Task: estimate the mBEEF result for barium iron niobate (space group Fm-3m) (remark: not the ground state).
Answer: calculated band gap 1.06 eV

Task: estimate the LAK result for ordered NaBr0.5I0.5 (space group R-3m) (P2/m configuration, 50% heteroatomic pairs) (remark: doubtful: it includes the strain energy of another functional's geometry).
Answer: energy relative to the R-3m order 0.003 meV/atom

Task: estimate the PET-OMat-S (machine-learned potential) result for Nb5Mn (space group Cmmm) (remark: without LO-TO splitting).
Answer: top optical phonon 246 cm⁻¹

Q: What does MVS give for RaCaScPO6 (space group F-43m)?
A: The mean electron mass is 1.30 electron masses.

Q: What does WC give for BaPdSn2 intermetallic (space group Cmcm)?
A: The calculated band gap is 0.00 eV.

Task: estimate the PBEsol result for Tl2YBiS4 (space group P2/m) (P2/m order with 46% unlike pairs).
Answer: lattice constant a 6.999 Å, lattice constant b 4.016 Å, lattice constant c 7.662 Å, density 6.751 g/cm³ and mean distance to the nearest neighbour 2.853 Å

Task: estimate the r2SCAN+D3(BJ) result for VS2H (space group R3m) (+3% uniaxial strain along [1-100]) (remark: doubtful).
Answer: mean electron mass 1.14 electron masses

Task: estimate the TASK result for NaCaClBr2 (space group Cmcm).
Answer: mean electron mass 0.95 electron masses

Q: What does SevenNet-l3i5 (machine-learned potential) give for Ta6InSn (space group Pm-3)?
A: The bulk modulus is 174 GPa.

Task: estimate the LDA result for Ta3SnO8 (space group P2) (on the lattice of V3SnO8).
Answer: density of states within about 0.4 eV of the Fermi level 0.262 states/eV per atom

Task: estimate the r2SCAN result for MgAu2CoC (space group P4/mmm) (on the lattice of MgRh2CoC).
Answer: net moment 0.28 μB per atom

Q: What does SevenNet-l3i5+D3(BJ) (machine-learned potential) give for lanthanum lutetium oxide (space group R-3c)?
A: The lowest optical phonon at the zone centre (negative if imaginary) is -92.39 cm⁻¹.

Task: estimate the PBEsol result for Co3Al2 intermetallic (space group R-3m) (+1.6% strain along [0001], no Poisson relaxation).
Answer: calculated band gap 0.00 eV

Q: What does r2SCAN give for RbKSc2As2O (space group I4mm)?
A: The calculated band gap is 0.19 eV.

Task: estimate the PBEsol result for Cs2PdS2 (space group Immm).
Answer: volume 28.0 Å³ per atom

Q: What does LDA give for silver copper indium sulfide (AgCuIn2S4) (space group C2) (remark: doubtful: it includes the strain energy of another functional's geometry)?
A: The energy relative to the I-42m order is 1.126 meV/atom.

Task: estimate the PBEsol result for CeRu2BP (space group Cmcm).
Answer: density 8.482 g/cm³, mean distance to the nearest neighbour 2.184 Å, lattice constant a 3.896 Å, lattice constant b 10.98 Å, lattice constant c 7.030 Å and mean distance from the Ce site to its 4 nearest neighbours 2.685 Å

Q: What does PBEsol give for bismuth sulfide (space group P31c)?
A: The mean electron mass is 0.22 electron masses.
In the lab, Bi2S3 (Pnma) shows an electron mass of 0.76 m_e (polycrystal, 3.4e+19 carriers per cm³, 295 K).

Task: estimate the HSE06 result for ordered GaSb0.25As0.75 (space group Cmc21).
Answer: energy relative to the P63mc order 2.943 meV/atom

Task: estimate the HSEsol result for beryllium zinc telluride (BeZnTe2) (space group Pm) (Pm configuration, 58% heteroatomic pairs).
Answer: calculated band gap 2.55 eV

Q: What does rVV10 give for C4H12F4O2Te2Pb2 (space group P-1) (P = 4.5 GPa)?
A: The hole mass (harmonic mean over directions) is 1.683 m_e.

Task: estimate the MACE-MPA-0 (machine-learned potential) result for NiHgC6N6 (space group Fm-3m).
Answer: energy of formation 0.56 eV per atom

Task: estimate the r2SCAN result for Sr2Sb3AsP2 (space group P1).
Answer: energy of formation -0.59 eV per atom

Q: What does WC give for AuAg6 intermetallic (space group R-3m) (P = 5 GPa)?
A: The density of states within about 0.2 eV of the Fermi level is 0.275 states/eV per atom.

Task: estimate the r2SCAN result for K2Sn4SeS7 (space group P1) (+3% (010) biaxial strain) (remark: doubtful).
Answer: hole mass (harmonic mean over directions) 2.848 m_e

Q: What does N12 give for tetragonal perovskite strontium stannate (+1.5% (001) biaxial strain)?
A: The volume is 13.4 Å³ per atom.
Experimentally, unstrained SrSnO3 (Pnma) has a volume of 13.13 Å³/atom (diffraction).

Q: What does PBEsol give for Mg2Pb3Se3S2 (space group Imm2) (under uniaxial strain of -1.5% in the [100] direction)?
A: The calculated smallest direct gap is 0.803 eV.

Q: What does r2SCAN give for lead cadmium tin sulfide (Pb2CdSn3S6) (space group C2/m) (under uniaxial strain of -3% in the [100] direction)?
A: The calculated smallest direct gap is 0.436 eV.

Task: estimate the rVV10 result for C2H6Se6 (space group P21/c) (under uniaxial strain of -1.5% in the [010] direction).
Answer: hole mass (harmonic mean over directions) 1.674 m_e, energy relative to the unstrained cell 0.159 meV/atom and uniaxial stress, positive in tension -0.182 GPa

Task: estimate the r2SCAN+D3(BJ) result for TaNb3B4 (space group Pm-3m) (-1.6% uniaxial strain along [110]).
Answer: density of states within about 0.2 eV of the Fermi level 0.206 states/eV per atom, energy relative to the unstrained cell 3.616 meV/atom and uniaxial stress, positive in tension -5.990 GPa

Task: estimate the r2SCAN result for TlInB2O6 (space group R-3) (-3% (11-20) biaxial strain, out-of-plane dimension fixed).
Answer: mean electron mass 0.49 electron masses

Q: What does HSE06@PBE give for Y4SiO8 (space group C2/m)?
A: The calculated smallest direct gap is 5.282 eV.